HSE12s predicts that YSiGe [P6/mmm, hexagonal] (m/n superlattice, m = 3, n = 3) has a theoretical band gap of 0.00 eV.
HISS gives intermetallic Ba2La4FeCo [R3m, rhombohedral] (m/n superlattice, m = 1, n = 1) a theoretical band gap of 0.00 eV.
AM05 predicts that intermetallic ScNi4Au [F-43m, cubic] has a theoretical band gap of 0.00 eV.
HSE06 gives ordered Mo0.5W0.5O3 [P3, trigonal] (m/n superlattice, m = 1, n = 1) a theoretical band gap of 3.59 eV.
HSE06@PBE predicts that ZrSnSe2S2 [P-4, tetragonal] (m/n superlattice, m = 2, n = 2) has a theoretical band gap of 1.98 eV.
DD-r²SCANH predicts that YAgO2 [P63/mmc] has a theoretical band gap of 4.41 eV.
GW (G₀W₀@HSE06) predicts that yttrium scandium nitride (YScN2) [P4/nmm, tetragonal] (m/n superlattice, m = 2, n = 2) has a theoretical band gap of 1.17 eV.
SCAN+rVV10 predicts that yttrium platinum lead germanide (Y2Pt4PbGe) [P-6m2, hexagonal] (m/n superlattice, m = 2, n = 2) has a theoretical band gap of 0.00 eV.
HSE03 gives Pd3Cd [P63/mmc] a theoretical band gap of 0.00 eV.
AM05 gives LaRh2Si2N [I4/mmm] a theoretical band gap of 0.00 eV.
LDA predicts that ZrTiGe2 [Pmma] has a theoretical band gap of 0.00 eV.
LDA predicts that cadmium(II) telluride [P6_3/mmc, hexagonal] has a theoretical band gap of 0.00 eV. Experimentally, CdTe (F-43m) has a band gap of 1.47 eV (direct).
PBEsol+DMFT gives intermetallic PdAu [Fd-3m, cubic] (m/n superlattice, m = 2, n = 2) a theoretical band gap of 0.00 eV.
HSE06 gives chalcopyrite silver thioaluminate a theoretical band gap of 3.17 eV. Measurements on it find a band gap of 3.13 eV (single crystal, room-temperature gap).
PBEsol gives MoSi [Pnma] a theoretical band gap of 0.00 eV.
r2SCAN gives A15 Ta3Sb a theoretical band gap of 0.00 eV. Measurements on it find a band gap of 0 eV (a metal, no gap).
HISS gives Mn2FeIr2CoAlGa [Pmm2] (1 + 1 superlattice) a theoretical band gap of 0.00 eV.
HSE12s predicts that CaCuAuSn2 [P2/m] (1 + 1 superlattice) has a theoretical band gap of 0.00 eV.
optB88-vdW predicts that Cu3AsSe2S2 [Cmm2, orthorhombic] (m/n superlattice, m = 1, n = 1) has a theoretical band gap of 0.00 eV.
PBEsol gives Ti2AgAu [Pmm2] (1 + 1 superlattice) a theoretical band gap of 0.00 eV.
MN12-SX predicts that intermetallic NbTaAl [P6_3/mmc, hexagonal] has a theoretical band gap of 0.00 eV.
LDA gives Ni2TeSe6 [P-31m, trigonal] a theoretical band gap of 0.00 eV.
PBEsol predicts that ZrNi2SiGe [P4/mmm, tetragonal] (m/n superlattice, m = 2, n = 2) has a theoretical band gap of 0.00 eV.
PBEsol predicts that LaFeGe3 [I4mm] has a theoretical band gap of 0.00 eV.